Experiment gives MgO (Fm-3m) a refractive index of 1.74 (at 589 nm).
Q: What does HSE06+BSE give for MgO (space group P6₃mc)?
A: The real part of the complex refractive index at 589 nm with excitonic effects is 1.792.

Q: What does HSE06+BSE give for AlB₂N₃ (space group P3m1)?
A: The real part of the complex refractive index at 589 nm with excitonic effects is 2.213.

Q: What does HSE06+BSE give for RbLuO2 (space group P63/mmc)?
A: The real part of the complex refractive index at 589 nm with excitonic effects is 1.952.

Q: What does HSE06+BSE give for CdBe₃S₃Se (space group Pmm2) (ε_[100] = +3%, uniaxial)?
A: The real part of the complex refractive index at 589 nm with excitonic effects is 2.519.

Measurements on unstrained Al4CO4 (orthorhombic) find a refractive index of 2.01 (at 589 nm, greatest principal value).
Q: What does HSE06+BSE give for Al₄CO₄ (space group Cmc2₁) (+1% isotropic strain within the (001) plane)?
A: The real part of the complex refractive index at 589 nm with excitonic effects is 1.909.

Experiment gives unstrained AlN (P63mc) a refractive index of 2.154 (at 589 nm).
Q: What does HSE06+BSE give for AlN (space group Fm3̄m) (ε = +1.6% along [111], all other strain components zero)?
A: The real part of the complex refractive index at 589 nm with excitonic effects is 2.374.

Task: estimate the HSE06+BSE result for LiHfIrSi (space group F4̄3m).
Answer: real part of the complex refractive index at 589 nm with excitonic effects 4.300

Q: What does HSE06+BSE give for BaSrScSbO₆ (space group F4̄3m)?
A: The real part of the complex refractive index at 589 nm with excitonic effects is 2.099.

Task: estimate the HSE06+BSE result for tetragonal LiBO₂.
Answer: real part of the complex refractive index at 589 nm with excitonic effects 1.765

Task: estimate the HSE06+BSE result for Na₂Al₂Se₃S (space group P1).
Answer: real part of the complex refractive index at 589 nm with excitonic effects 2.367

Q: What does HSE06+BSE give for LaBiAl₂O₆ (space group R3)?
A: The real part of the complex refractive index at 589 nm with excitonic effects is 2.395.

Experimentally, unstrained ZnS (F-43m) has a refractive index of 2.3624 (polycrystal, at 600 nm, 295 K).
Q: What does HSE06+BSE give for wurtzite ZnS (space group P6₃mc) (ε_[112̄0] = +2.4%, uniaxial)?
A: The real part of the complex refractive index at 589 nm with excitonic effects is 2.609.

Q: What does HSE06+BSE give for Sc₂ZnGeO₆ (space group R3)?
A: The real part of the complex refractive index at 589 nm with excitonic effects is 2.128.

Task: estimate the HSE06+BSE result for CdSiN2 (space group I-42d).
Answer: real part of the complex refractive index at 589 nm with excitonic effects 2.435

Task: estimate the HSE06+BSE result for CaBi₂ZrO₆ (space group R3̄).
Answer: real part of the complex refractive index at 589 nm with excitonic effects 2.497

Task: estimate the HSE06+BSE result for HZnOF (space group Pnma) (shear strain of +4.5% between the [100] and [010] directions).
Answer: real part of the complex refractive index at 589 nm with excitonic effects 1.723

Task: estimate the HSE06+BSE result for BeZnS₂ (space group R3m) (+1.6% equibiaxial strain in (0001), other strain components zero).
Answer: real part of the complex refractive index at 589 nm with excitonic effects 2.517

Task: estimate the G0W0+BSE result for β-TeO₃ (-4.5% isotropic strain within the (112̄0) plane).
Answer: real part of the complex refractive index at 589 nm with excitonic effects 2.048

Q: What does HSE06+BSE give for TlCdFBr₂ (space group P2₁/m) (+0.5% isotropic strain within the (001) plane)?
A: The real part of the complex refractive index at 589 nm with excitonic effects is 2.259.

Task: estimate the HSE06+BSE result for BeCdZn2S4 (space group R3m).
Answer: real part of the complex refractive index at 589 nm with excitonic effects 2.533

Task: estimate the G0W0+BSE result for SrCaO₂ (space group I4₁/amd).
Answer: real part of the complex refractive index at 589 nm with excitonic effects 1.905

Task: estimate the HSE06+BSE result for Be₄Si₃CN₈ (space group C2) (ε_[001] = -2.4%, uniaxial).
Answer: real part of the complex refractive index at 589 nm with excitonic effects 2.175

Task: estimate the HSE06+BSE result for SrCa₂O₃ (space group P3̄m1) (external pressure of 3 GPa).
Answer: real part of the complex refractive index at 589 nm with excitonic effects 2.028

When MgSiO3 (enstatite) at ambient pressure is measured, the refractive index is 1.66 (at 589 nm, single listed value).
Task: estimate the HSE06+BSE result for high-pressure clinoenstatite (MgSiO3) (space group C2/c) (at 2 GPa).
Answer: real part of the complex refractive index at 589 nm with excitonic effects 1.720